| crystal | symmetry | system | method | remark | result | experiment |
|---|---|---|---|---|---|---|
| Ta2O5 | Pmmn | (010) surface, 19.7 Å film | PET-OMAD-S (machine-learned potential) | doubtful | γ_surf 0.76 J/m2 | - |
| graphite (C) | P63/mmc | sheet, 1 layer | optB88-vdW | - | electron work function 4.45 eV | C (graphene, P63/mmc): work function 4.34 eV (monolayer, film) |
| thortveitite-type In2Ge2O7 | C2/m | (110) surface, 10.6 Å film | PET-OMat-S (machine-learned potential) | - | γ_surf 0.77 J/m2 | - |
| ordered Ga₀.₇₅Al₀.₂₅N | P3m1 | with +3% equibiaxial strain applied parallel to (0001) | DFT-PBEsol | - | calculated largest energy gap near the Fermi level 1.938 eV; calculated E_gap (HOMO-LUMO) 1.938 eV | Ga0.75Al0.25N (alloy, P63mc): band gap 3.95 eV (film, 106 nm, 300 K, spectroscopic ellipsometry) |
| intermetallic W₅Mo₂ | I4/mmm | Nb substitutional on Mo, with 25% niobium | TPSS | - | density of states N(E) averaged over approximately EF ± 0.4 eV 0.467 states/eV per atom | - |
| Ag₁₀Cu₂Sn₃Sb (silver copper tin antimonide) | Pm | neutral Ag vacancy (site 6 of 10), 32-atom supercell | DFT-r2SCAN | - | average outward displacement of the defect's nearest neighbors -0.040 Å; maximum host-atom displacement 0.119 Å | - |
| LiSrAlIn₂P₄ | P-42m | - | PBE+D3 | doubtful: the cell and its end members may not have kept one structure | ΔH_mix relative to LiSrIn₃P₄ (P-43m) and LiSrAl₃P₄ (P-43m) -12.76 meV per atom | - |
| InGaPSb | P3m1 | - | SevenNet-l3i5 (machine-learned potential) | - | ΔEf -0.10 eV per atom | - |
| Zr₂SnGeO₈ | Immm | - | rigid-ion Morse (force field) | - | polycrystalline shear modulus in the Voigt-Reuss-Hill approximation 121.0 GPa; Young's modulus E in the Hill approximation 312.8 GPa; Γ-point frequency of the computational cell's topmost phonon branch 943.6 cm^-1; Poisson's ratio from the Hill-averaged bulk and shear moduli 0.292; longitudinal acoustic velocity (polycrystalline average) 8.340 km s⁻¹; shear sound speed (polycrystalline) 4.521 km s⁻¹ | - |
| In4TeSeS2 | Pm | sheet, 1 layer | DFT (LDA) | - | mh* (harmonic average over directions) 0.230 m₀ | - |
| ScTaB₄ (scandium tantalum boride) | Pmmm | P substitutional on B (site 1 of 2), with 6.25% phosphorus | DFT-PBEsol | - | lattice parameter a 3.117 Å; unit cell dimension b 3.387 Å; c-axis lattice parameter 5.415 Å; mean dopant–neighbour distance over the 3 closest atoms 1.928 Å; volumetric strain based on volume per atom 3.041 % | - |
| alpha-cristobalite-like carbon dioxide (001) surface | - | 12.7 Å slab | DFT-r2SCAN | - | γ_surf -0.52 J/m2 | - |